Task: estimate the PBEsol result for ordered Ga0.5Al0.5P0.5As0.5 (#25) (under biaxial strain of -1% in the (001) plane).
Answer: static dielectric constant 12

Q: What does r²SCAN give for Ni5GaSe2 (I4/mmm)?
A: The density of states within about 0.2 eV of the Fermi level is 0.513 states/eV per atom.

Q: What does EAM (force field) give for Fe2Co2Ni (#160) (under biaxial strain of -1.2% in the (0001) plane)?
A: The volume is 11 Å³/atom.

Task: estimate the MACE-MPA-0 (machine-learned potential) result for HfFeIr2 (P4/mmm).
Answer: lowest optical phonon at the zone centre (negative if imaginary) 70.74 cm⁻¹

Q: What does PBEsol give for ordered Ga0.75Al0.25P0.5As0.5 (#42) (under biaxial strain of +0.5% in the (100) plane)?
A: The volume is 22 Å³/atom.

Q: What does r²SCAN give for RuPt2AgCu4 (#166)?
A: The volume is 14 Å³/atom.

Q: What does MACE-MPA-0 (machine-learned potential) give for Nb15Ga (#221)?
A: The volume is 18 Å³/atom.

In the lab, TiTe (P63/mmc) shows a volume of 20.34 Å³/atom (diffraction).
Task: estimate the LDA result for TiTe (#109).
Answer: volume 20 Å³/atom

Task: estimate the r²SCAN result for Ti2TaMo5 (#131).
Answer: density of states within about 0.4 eV of the Fermi level 1.039 states/eV per atom

Task: estimate the r²SCAN result for Ta4FeP (#124) (under biaxial strain of +2.4% in the (001) plane).
Answer: strain normal to the (001) plane -1.967 %

Q: What does LDA give for TlFeH6 (#148) (remark: not the ground state; doubtful: it includes the strain energy of another functional's geometry)?
A: The formation energy is 0.4 eV/atom.

Q: What does PBEsol give for hexagonal La2O3 (P-3m1) (+5.4% shear strain between [11-20] and [1-100])?
A: The energy relative to the unstrained cell is 6.246 meV/atom and the shear stress is 2.322 GPa.

Task: estimate the PBEsol result for RhAu8 (I4/mmm) (-3% uniaxial strain along [001]).
Answer: volume 17 Å³/atom

Task: estimate the PBEsol+D3 result for MgHg5S6 (#21).
Answer: volume 24 Å³/atom

Q: What does EAM (force field) give for Ti4Al3 (#191) (remark: doubtful: it relaxed to a cell whose proportions differ from the given one's by over 8%)?
A: The lowest optical phonon at the zone centre (negative if imaginary) is 141.6 cm⁻¹.

Measurements on unstrained WSi2 (I4/mmm) find a volume of 13.48 Å³/atom (diffraction).
Task: estimate the vdW-DF3-opt1 result for hexagonal WSi2 (uniaxial strain ∥ [0001]: +1%).
Answer: volume 14 Å³/atom

Q: What does MS2 give for SrRu2Pb2 (#139)?
A: The theoretical band gap is 0.0 eV.

Task: estimate the r²SCAN result for InCrFBrCl (#25) (non-spin-polarized).
Answer: density of states within about 0.2 eV of the Fermi level 1.153 states/eV per atom and energy relative to the ferromagnetic start 3006 meV per Cr atom

Task: estimate the GW (G0W0@r2SCAN) result for NaICl2 (P63/mmc).
Answer: theoretical band gap 4.4 eV

Task: estimate the HSE06 result for Zr4PbC2Se (#187) (lattice fixed to that of Zr4SnC2Se).
Answer: theoretical band gap 0.0 eV

Task: estimate the PBEsol result for MgAuSb (#216) (under biaxial strain of -1% in the (001) plane).
Answer: volume 22 Å³/atom

Task: estimate the PET-MAD-S 1.6 (machine-learned potential) result for ZrV2WN2 (I-4m2).
Answer: transverse speed of sound in a polycrystal 3.527 km/s and elastic Debye temperature 514.3 K

Q: What does r²SCAN give for Mn2FeNi9 (#164)?
A: The density of states within about 0.4 eV of the Fermi level is 0.513 states/eV per atom, the spin polarisation near the Fermi level is -36.93 % and the largest spin moment on one atom is 3.623 μB.

Task: estimate the r2SCAN+rVV10 result for Sc6Sn2S (#164) (remark: doubtful: it includes the strain energy of another functional's geometry).
Answer: formation energy -0.9 eV/atom

Task: estimate the r²SCAN result for TiWCoCu (#6).
Answer: formation energy 0.0 eV/atom

Q: What does PBEsol give for PuAl (#123)?
A: The volume is 20 Å³/atom.

Task: estimate the WC result for Sc2Ru3Co (#166) (uniaxial strain ∥ [0001]: -1%).
Answer: density of states within about 0.2 eV of the Fermi level 0.913 states/eV per atom, spin polarisation near the Fermi level -22.77 % and largest spin moment on one atom 0.652 μB

As measured, ZrSe3 (ZrSe3 type, P21/m) at ambient pressure has an optical gap of 1.25 eV.
Task: estimate the LDA result for ZrSe3 (#63) (pressure: 1 GPa).
Answer: theoretical band gap 0.2 eV

Q: What does PBEsol give for Al6N5As (#146) (under biaxial strain of -0.5% in the (0001) plane)?
A: The hole mass (harmonic mean over directions) is 0.794 m_e, the energy relative to the unstrained cell is 0.711 meV/atom and the mean in-plane stress, positive in tension is -1.837 GPa.

Task: estimate the r²SCAN result for Pd6BBi2 (#225).
Answer: lattice constant a 8.425 Å, density 11.86 g/cm³ and mean distance to the nearest neighbour 2.308 Å

Task: estimate the PBEsol result for NpAlGa (P6/mmm) (+2.4% biaxial strain in the (0001) plane).
Answer: volume 19 Å³/atom

Task: estimate the PBEsol result for GdZn2SiGe (#123).
Answer: magnetic moment 1.4 μB/atom